TiGe2O6 (space group P4_2/mnm, #136)
functional: r2SCAN+U
shear modulus: 138 GPa
Young's modulus: 348 GPa

CoTa9O24 (space group P1, #1)
functional: r2SCAN+rVV10
shear modulus: 93 GPa
Young's modulus: 236 GPa

β-V2N
functional: r²SCAN
shear modulus: 151 GPa
Young's modulus: 385 GPa

LaSiP3 (space group Pna2_1, #33)
functional: r²SCAN
shear modulus: 41 GPa
Young's modulus: 101 GPa

Ag3Cu8AuO6 (space group C2/m, #12)
functional: r2SCAN+U
shear modulus: 5 GPa
Young's modulus: 15 GPa

Cs3SbTe4 (space group Pnma, #62)
functional: r2SCAN+rVV10
shear modulus: 6 GPa
Young's modulus: 16 GPa

Ca4Ta3NbN8 (space group R-3m, #166)
functional: r²SCAN
shear modulus: 155 GPa
Young's modulus: 374 GPa

Sc2Ta2C3N (space group R-3m, #166)
functional: r²SCAN
shear modulus: 198 GPa
Young's modulus: 473 GPa

AlN (space group Pmn2_1, #31)
functional: r²SCAN
shear modulus: 123 GPa
Young's modulus: 306 GPa
measured: AlN (P63mc): shear modulus = 135 GPa (isotropic average of measured elastic constants), Young's modulus = 340 GPa (98% AlN ceramic)

BiSc4Si2O4 (space group I4/mmm, #139)
functional: r²SCAN
shear modulus: 44 GPa
Young's modulus: 114 GPa

CuGaGe2P4 (space group I-42m)
functional: r2SCAN+rVV10
shear modulus: 60 GPa
Young's modulus: 147 GPa

ZnCr2N3 (space group Immm, #71)
functional: r²SCAN
shear modulus: 124 GPa
Young's modulus: 316 GPa

Na3WSb3Te2O18 (space group P321, #150)
functional: r2SCAN+rVV10
shear modulus: 60 GPa
Young's modulus: 153 GPa

GdYH2O2 (space group P4/nmm, #129)
functional: r²SCAN
shear modulus: 68 GPa
Young's modulus: 172 GPa

CoAl5Te3O18 (space group P321)
functional: r²SCAN
shear modulus: 142 GPa
Young's modulus: 353 GPa

LaAu3In2 (space group P6_3/mmc, #194)
functional: r²SCAN
shear modulus: 23 GPa
Young's modulus: 62 GPa

Li2Mn5O10 (space group P-1, #2)
functional: r2SCAN+U
shear modulus: 62 GPa
Young's modulus: 158 GPa

CuAu2O4 (space group I4_1/a, #88)
functional: r2SCAN+U
shear modulus: 53 GPa
Young's modulus: 139 GPa

AgTiS2 (space group P6_3/mmc, #194)
functional: GGA-PBEsol
shear modulus: 28 GPa
Young's modulus: 77 GPa

Be2Ge5N8 (space group Pnma, #62)
functional: r²SCAN
shear modulus: 117 GPa
Young's modulus: 285 GPa

Hf2ZrO6 (space group Imma)
functional: r²SCAN
shear modulus: 45 GPa
Young's modulus: 125 GPa

K2IrTaO6 (space group Fm-3m, #225)
functional: r²SCAN
shear modulus: 124 GPa
Young's modulus: 309 GPa

gamma-LiAlO2
functional: r²SCAN
shear modulus: 55 GPa
Young's modulus: 139 GPa

ZrBe4C3 (space group R-3m, #166)
functional: r²SCAN
shear modulus: 208 GPa
Young's modulus: 470 GPa

LaAl4Sb5 (space group P3m1)
functional: r²SCAN
shear modulus: 24 GPa
Young's modulus: 62 GPa

Li2PdSn (space group F-43m, #216)
functional: r2SCAN+rVV10
shear modulus: 32 GPa
Young's modulus: 84 GPa

Ti2Pt2AlSb (space group I-42d, #122)
functional: GGA-PBEsol
shear modulus: 63 GPa
Young's modulus: 166 GPa

Ba8Sr2Mg2Al2OsTa2W3O30 (space group Immm, #71)
functional: r2SCAN+U
shear modulus: 91 GPa
Young's modulus: 229 GPa

Fe5Ni3 (space group Cmmm)
functional: r²SCAN
shear modulus: 77 GPa
Young's modulus: 202 GPa

Mg3TeO6 (space group R-3, #148)
functional: r²SCAN
shear modulus: 77 GPa
Young's modulus: 194 GPa

Zr5Ir3B (space group P6_3/mcm, #193)
functional: GGA-PBEsol
shear modulus: 44 GPa
Young's modulus: 121 GPa

Fe2CoNi3Pt3 (space group C2, #5)
functional: r²SCAN
shear modulus: 81 GPa
Young's modulus: 215 GPa